Calculated properties

Formula; Symmetry; Case; Method; Remark; Result; experimental value
NbMoSi; Pnma; -; r2SCAN; -; formation energy from the elements -0.53 eV per atom; -
YH2Cl; P6/mmm; Se_Cl, doped with 25% selenium; HSEsol; doubtful: the moment doesn't fit the electron count, so bands are partly filled on this k-mesh; "calculated maximum gap around the Fermi energy 0.951 eV; calculated HOMO-LUMO gap 0.000 eV; total spin moment per cell 0.778 μ_B; largest on-site spin moment 0.408 μ_B"; -
Ti2WAl; P4/mmm; neutral W_Ti, 32-atom cell, chemical potentials of the pure elements; r2SCAN+SOC; -; defect formation enthalpy ΔH_f 0.52 eV; -
CaBi2O6; P-31m; -; DD-RSH-CAM; -; calculated VBM–CBM gap 3.84 eV; -
MoRu10Co; R-3; Pd_Co, site fraction 1/4; PBEsol; -; density of electronic states g(E) within roughly 0.4 eV on either side of the Fermi level 1.080 states/eV per atom; -
Mg4MnPd5; P4/mmm; -; HSE06; "not the ground state; doubtful"; density of electronic states g(E) within roughly 0.2 eV on either side of the Fermi level 0.299 states/eV per atom; -
YCu4; I4/mmm; (001) surface, 6.7 Å film; r2SCAN+D3(BJ)-ATM; -; density of electronic states g(E) within roughly 0.2 eV on either side of the Fermi level 0.419 states/eV per atom; -
In6PAs5; R3; O_As (site 2 of 3), site fraction 1/20; MS-B86bl; doubtful: it includes the strain energy of another functional's geometry; substitutional energy -0.42 eV; -
FePdNi6; P-6m2; neutral Fe_Ni (site 1 of 2), supercell size: 24 atoms; HSE06; doubtful: the cells may be in different spin or electronic states, so their differences needn't come from the stated change; "density of electronic states g(E) within roughly 0.4 eV on either side of the Fermi level 0.308 states/eV per atom; spin polarization near the Fermi level -38.76 %; total spin moment per cell 28.3 μ_B"; -
YSc5AlN7; Cm; neutral Y-on-Sc antisite (site 4 of 5), 28-atom cell, from the pure elements; HSE06; doubtful: it includes the strain energy of another functional's geometry; defect formation enthalpy ΔH_f 0.92 eV; -
Co3PtAl4; P4/mmm; Rh_Co (site 3 of 3), site fraction 1/12; HSE06; -; density of electronic states g(E) within roughly 0.4 eV on either side of the Fermi level 0.243 states/eV per atom; -
V3Cr5; P4/mmm; (110) surface, 8.1 Å film; HSE06; -; density of electronic states g(E) within roughly 0.2 eV on either side of the Fermi level 0.622 states/eV per atom; -
La4Sb3Bi; I4/mmm; -; WC; -; density of electronic states g(E) within roughly 0.4 eV on either side of the Fermi level 0.208 states/eV per atom; -
MgCdSe2(11-20); R-3m; 3.9 Å thick; PBEsol; -; surface energy per unit area 0.47 J/m^2; -
Y3CoTe(110); P21/m; 6.9 Å thick; HSE06; -; WF 3.12 eV; -
UAsS(100); P4/nmm; 9.5 Å thick; SevenNet-l3i5 (machine-learned potential); -; surface energy per unit area 1.09 J/m^2; -
Mg2YPd5; I4/mmm; In_Mg, site fraction 1/8; rMS-RPBEl; doubtful: it includes the strain energy of another functional's geometry; substitutional energy 0.05 eV; -
Fe3Al2Si3; P-1; W substituting for Fe (8-fold site), 1 in 12; PBEsol; doubtful: the moment doesn't fit the electron count, so bands are partly filled on this k-mesh; "total spin moment per cell 0.908 μ_B; largest on-site spin moment 0.252 μ_B"; -
AlGa4P2As3; Cm; -; WC; -; CBM effective mass 0.08 m0; -
Ti2Ag(101); I4/mmm; 5.6 Å thick; PBEsol; -; surface energy per unit area 2.01 J/m^2; -
Mg6AgAl(100); I4/mmm; 6.7 Å thick; SG4; -; WF 3.58 eV; -
ScZrSi; P4/nmm; -; MACE-MPA-0 (machine-learned potential); without LO-TO splitting; highest-frequency Γ mode without LO–TO splitting 292 cm-1; -
ScBiS2; P1; neutral H_i, 32-atom cell, chemical potentials of the pure elements; r2SCAN+SOC; doubtful: it includes the strain energy of another functional's geometry; defect formation enthalpy ΔH_f 0.01 eV; -
TiNb2Mo3; P4/mmm; Cr_Nb, site fraction 1/8; PBEsol; -; substitutional energy 0.56 eV; -
RuPdO4; -; (010)-oriented film, ~10 Å thick ({110} of the parent tetragonal lattice), outermost O replaced by C; r2SCAN; -; calculated VBM–CBM gap 0.00 eV; -
CoAlSi; F-43m; -; LDA; -; density of electronic states g(E) within roughly 0.4 eV on either side of the Fermi level 0.659 states/eV per atom; -
AgPbI3; Cmc21; freestanding sheet, 2 layers thick; rev-vdW-DF2; -; EA 4.03 eV; -
K7TaAs4; Pmn21; neutral V_As (6-fold site), supercell size: 24 atoms; PBEsol; -; "total spin moment per cell 1 μ_B; largest on-site spin moment 0.148 μ_B"; -
Fr2MgH4; I4/mmm; neutral Mg vacancy, 63-atom cell; r2SCAN; doubtful: the cell's symmetry or starting geometry may have kept it from a lower structure; "average nearest-neighbor outward relaxation at the defect site 0.472 angstrom; largest displacement of a host atom 0.635 angstrom"; -
PdTl2; I4/mcm; -; r2SCAN; -; "a-axis lattice constant 6.800 angstrom; unit cell dimension c 5.849 angstrom"; a = 6.712, c = 5.748 Å (diffraction)
Ta3Mo4; R-3m; -; r2SCAN+SOC; doubtful: it includes the strain energy of another functional's geometry; formation energy from the elements -0.20 eV per atom; -
WSTe; R3m; freestanding sheet, 1L; r2SCAN+rVV10+SOC; doubtful; EA 4.59 eV; -